orthorhombic Mg3EuGe3 (Cmcm, orthorhombic) | PBE+U | unit cell dimension a 4.535 Å | b-axis lattice constant 30.87 Å | unit cell dimension c 4.638 Å
trigonal Si3C2Ge (P3m1, trigonal), P = 4.5 GPa | rev-vdW-DF2 | unit cell dimension a 3.000 Å | unit cell dimension c 20.39 Å | mass density 3.781 g/cc | mean nearest-neighbor separation 1.962 Å | shortest Ge–X distance (X in the first shell) 2.468 Å | distance from germanium to the furthest atom in its first coordination sphere 2.508 Å
tetragonal RuNiAl2 (P4/mmm, tetragonal), +1.6% axial strain in the [001] direction | PBE | unit cell dimension a 2.990 Å | unit cell dimension c 5.812 Å | mass density 6.830 g/cc | mean nearest-neighbor separation 2.565 Å | shortest Ru–X distance (X in the first shell) 2.565 Å | distance from ruthenium to the furthest atom in its first coordination sphere 2.990 Å
hexagonal Nd3Co13B2 (P6/mmm, hexagonal) | PBE | unit cell dimension a 5.069 Å | unit cell dimension c 10.74 Å [measured: a = 5.072 Å (298 K)]
TiMo (C2/m), +2.25% uniaxial strain along [001] | LDA | unit cell dimension a 9.893 Å | b-axis lattice constant 3.076 Å | unit cell dimension c 6.474 Å | mass density 7.808 g/cc | mean nearest-neighbor separation 2.638 Å | shortest Ti–X distance (X in the first shell) 2.628 Å
orthorhombic CdZn2O3 (Imm2, orthorhombic) | PBE | unit cell dimension a 3.366 Å | b-axis lattice constant 10.20 Å | unit cell dimension c 4.815 Å | mass density 5.852 g/cc | mean nearest-neighbor separation 2.036 Å | shortest Zn–X distance (X in the first shell) 1.994 Å
tetragonal WMoO6 (P4mm, tetragonal), P = 3 GPa | PBE | unit cell dimension a 5.313 Å | unit cell dimension c 3.989 Å | mass density 5.542 g/cc | mean nearest-neighbor separation 1.819 Å | distance from tungsten to the furthest atom in its first coordination sphere 1.905 Å | volume change -2.547 %
orthorhombic Pb2SSe (Pmm2, orthorhombic) | PBEsol | unit cell dimension a 4.247 Å | b-axis lattice constant 6.009 Å | unit cell dimension c 4.248 Å | mass density 8.047 g/cc | mean nearest-neighbor separation 2.986 Å
MoFeCuIn (P4mm) | PBEsol | unit cell dimension a 3.087 Å | unit cell dimension c 6.112 Å | mass density 9.413 g/cc | mean nearest-neighbor separation 2.539 Å
tetragonal MgZnO2 (I41/amd, tetragonal) | PBEsol | unit cell dimension a 4.236 Å | unit cell dimension c 8.514 Å | mass density 5.291 g/cc | mean nearest-neighbor separation 2.101 Å | shortest Zn–X distance (X in the first shell) 2.118 Å | distance from zinc to the furthest atom in its first coordination sphere 2.162 Å
monoclinic CdHg2Te3 (C2, monoclinic), +3% axial strain in the [100] direction | PBE | unit cell dimension a 8.141 Å | b-axis lattice constant 4.848 Å | unit cell dimension c 10.47 Å | mass density 7.226 g/cc | mean nearest-neighbor separation 2.744 Å | shortest Te–X distance (X in the first shell) 2.720 Å
1T-HfS2 (P-3m1), -1.5% biaxial strain in the (0001) plane | PBE+D3(BJ) | unit cell dimension a 3.551 Å | unit cell dimension c 5.778 Å | mass density 6.385 g/cc | mean nearest-neighbor separation 2.530 Å | shortest S–X distance (X in the first shell) 2.530 Å | distance from sulfur to the furthest atom in its first coordination sphere 2.530 Å [measured: unstrained HfS2 (P-3m1): a = 3.629 Å (single crystal, 290 K, single-crystal X-ray diffraction); unstrained HfS2 (hexagonal, P-3m1): density = 6.03 g/cm³ (theoretical density)]
SiGe (P-6m2), -2% uniaxial strain along [11-20] | PBEsol | unit cell dimension a 3.898 Å | unit cell dimension c 6.457 Å | mass density 3.988 g/cc | mean nearest-neighbor separation 2.369 Å | shortest Si–X distance (X in the first shell) 2.361 Å | distance from silicon to the furthest atom in its first coordination sphere 2.392 Å
rhombohedral barium titanium oxide, +2% axial strain in the [0001] direction | PBE | unit cell dimension a 5.740 Å | unit cell dimension c 7.239 Å | mass density 5.625 g/cc | mean nearest-neighbor separation 2.053 Å | shortest O–X distance (X in the first shell) 1.863 Å | distance from oxygen to the furthest atom in its first coordination sphere 1.863 Å [measured: unstrained BaTiO3 (R3m): a = 5.655, c = 6.953 Å (diffraction); unstrained BaTiO3 (tetragonal, P4mm): density = 6000 kg/m³]
Li2PbSi (P63/mmc), at 2 GPa | PBEsol | unit cell dimension a 4.775 Å | unit cell dimension c 8.315 Å | mass density 5.040 g/cc | mean nearest-neighbor separation 2.733 Å
Hf2TcFe3 (P63/mmc) | PBE | unit cell dimension a 4.950 Å | unit cell dimension c 8.315 Å
triclinic Pb5SnS4Se2 (P1, triclinic) | PBEsol | unit cell dimension a 4.201 Å | b-axis lattice constant 8.403 Å | unit cell dimension c 9.394 Å | mass density 7.605 g/cc | mean nearest-neighbor separation 2.915 Å
In4Al2As5Sb (Cm), +1% biaxial strain in the (100) plane | r²SCAN | unit cell dimension a 14.08 Å | b-axis lattice constant 4.320 Å | unit cell dimension c 12.21 Å | mass density 5.008 g/cc | mean nearest-neighbor separation 2.547 Å | shortest As–X distance (X in the first shell) 2.445 Å
rhombohedral Co4GeSi3 (R3, rhombohedral), (0001) in-plane biaxial strain of -0.5% | r²SCAN | unit cell dimension a 6.223 Å | unit cell dimension c 7.744 Å | mass density 7.532 g/cc | mean nearest-neighbor separation 2.306 Å | shortest Co–X distance (X in the first shell) 2.292 Å | distance from cobalt to the furthest atom in its first coordination sphere 2.756 Å
trigonal titania (TiO2) (P3221, trigonal), -0.8% axial strain in the [1-100] direction | r²SCAN | unit cell dimension a 5.689 Å | unit cell dimension c 6.310 Å | mass density 2.238 g/cc | mean nearest-neighbor separation 1.811 Å | shortest Ti–X distance (X in the first shell) 1.810 Å | distance from titanium to the furthest atom in its first coordination sphere 1.812 Å [measured: unstrained TiO2 (rutile, P42/mnm): density = 4.23 g/cm³]
orthorhombic ZrNb5N6 (Cmmm, orthorhombic), P = 9 GPa | r²SCAN | unit cell dimension a 4.382 Å | b-axis lattice constant 13.25 Å | unit cell dimension c 4.410 Å | mass density 8.297 g/cc | mean nearest-neighbor separation 2.171 Å | shortest N–X distance (X in the first shell) 2.147 Å
orthorhombic WGe2SiO8 (Immm, orthorhombic), (001) in-plane biaxial strain of -2.4% | PBE | unit cell dimension a 5.824 Å | b-axis lattice constant 6.127 Å | unit cell dimension c 6.419 Å | mass density 7.035 g/cc | mean nearest-neighbor separation 1.847 Å | shortest O–X distance (X in the first shell) 1.751 Å
trigonal PbGe7 (P3m1, trigonal), P = 4 GPa | PBEsol | unit cell dimension a 4.014 Å | unit cell dimension c 13.41 Å | mass density 6.353 g/cc | mean nearest-neighbor separation 2.447 Å | shortest Pb–X distance (X in the first shell) 2.599 Å | distance from lead to the furthest atom in its first coordination sphere 2.653 Å
monoclinic GeSi7 (Cm, monoclinic) | PBEsol | unit cell dimension a 12.80 Å | b-axis lattice constant 3.863 Å | unit cell dimension c 6.684 Å | mass density 2.748 g/cc | mean nearest-neighbor separation 2.355 Å | β (conventional cell) 100.0 °